DFT results

crystal	symmetry	system	method	remark	result	experiment
Ca3Hf2O7	Cmc21	-	r2SCAN	-	formation energy per atom -3.58 eV per atom	-
(10-1) Na5In2Ga3O10 surface	C2/m	-	r2SCAN	-	surface formation energy 0.72 J/m2	-
(11-1) Ba2YF7 surface	C2/c	-	r2SCAN	-	surface formation energy 0.46 J/m2	-
Tl2WO4	P-1	-	r²SCAN+rVV10	-	atomic volume 16.7 Å³ per atom	-
(11-20) GdCd7Zn8GeTe7Se8 surface	R3m	-	r²SCAN+rVV10	-	surface formation energy 0.47 J/m2	-
Zr3O4	I-4m2	-	r2SCAN	-	net magnetization 0.00 μB per atom	-
Bi3Se4	R-3m	-	r²SCAN+D4	-	formation energy per atom -0.34 eV per atom	formation enthalpy -204.5 kJ/mol (powder, 298 K, EMF of concentration cells)
Li2Ba2(O2)3	P-1	-	r2SCAN	-	G-modulus 29 GPa; elastic modulus 75 GPa	-
CdSnBr4	C2/m	-	r²SCAN+rVV10	-	G-modulus 8 GPa; elastic modulus 22 GPa	-
Mo3Sb5Te2	I4/mmm	interstitial H	the study of a defect (r²SCAN+rVV10, against HSE06's band edges)	-	defect formation energy for a midgap Fermi level, minimized over the allowed atomic chemical potentials 1.52 eV	-
(210) NaBaGeTaO6 surface	F-43m	-	r2SCAN	-	surface formation energy 1.18 J/m2	-
HgCd2F6	P3112	-	r²SCAN+rVV10	-	volumetric mass density 7.51 g/cm3; energy above the lowest-energy combination of other phases 5 meV/atom; E_coh 3.20 eV per atom	-
Ca2As2O7	P-1	-	an optimally tuned hybrid (PBE-based)	-	tuned percentage of short-range HF exchange 30.3 %; Wannier spread Ω of the orbital used for tuning 0.92 Å²	-
LiTlMg2Zn4S8	Pmn21	-	r²SCAN+rVV10	-	atomic volume 21.0 Å³ per atom	-
SrCaHf2O6	R3	-	r2SCAN	-	r2SCAN high-frequency relative permittivity 4.04	-
Fe2Al2Ge	C2/m	-	r2SCAN	-	atomic volume 14.3 Å³ per atom	-
MgAl3SnN5	I-4	-	r2SCAN	-	G-modulus 99 GPa; elastic modulus 250 GPa	-
(021) KCu5Si3 surface	Cmcm	-	r2SCAN	-	surface formation energy 0.93 J/m2	-
KNa13Ra7Ba14Hg7As14S14	P3	-	r2SCAN	-	volumetric mass density 4.93 g/cm3; energy above the lowest-energy combination of other phases 36 meV/atom; E_coh 3.33 eV per atom	-
TaRu4Al4	Cmmm	-	r2SCAN	-	net magnetization 0.00 μB per atom	-
Ta2NbC2S	P63/mmc	-	r2SCAN	-	atomic volume 12.6 Å³ per atom	-
Zr6CoAl2	P-62m	-	r2SCAN	the magnetic order is undecided	net magnetization 0.14 μB per atom	-
(101) Sr3Be2ZnSi3 surface	Cmcm	-	r2SCAN	-	surface formation energy 1.05 J/m2	-
Cs3Bi2Ta3O12	C2/m	-	r²SCAN+rVV10	-	atomic volume 20.0 Å³ per atom	-
MgAl2S4	P4122	-	HSE06	-	calculated direct band gap 3.43 eV	MgAl2S4 (Pnma): band gap 4.33 eV (single crystal, 13 K, optical absorption)
GeSe2	Fd-3m	-	r²SCAN+rVV10	-	compression modulus 49 GPa	-
KBa3MgTa3N8	P21/c	-	the study of doping limits (r²SCAN, against HSE06's band edges)	-	p-type Fermi-level pinning energy above the valence-band maximum 1.67 eV; n-type doping limit below the CBM 0.97 eV; lower of the n-type and p-type doping limits 0.97 eV	-
InPO4	P3121	-	r2SCAN	-	atomic volume 13.9 Å³ per atom	InPO4 (Cmcm): volume 11.75 Å³/atom (diffraction)
TiV5C3	C2/m	-	r²SCAN+rVV10	-	atomic volume 11.3 Å³ per atom	-
NaBa6GdZr2Ti6O24	Cm	-	r2SCAN	-	compression modulus 128 GPa	-
rock-salt CaTe	Fm-3m	-	r2SCAN	-	formation energy per atom -1.93 eV per atom	formation enthalpy -63 kcal/mol
MnFe3As8	P2/m	-	r2SCAN	-	atomic volume 15.9 Å³ per atom	-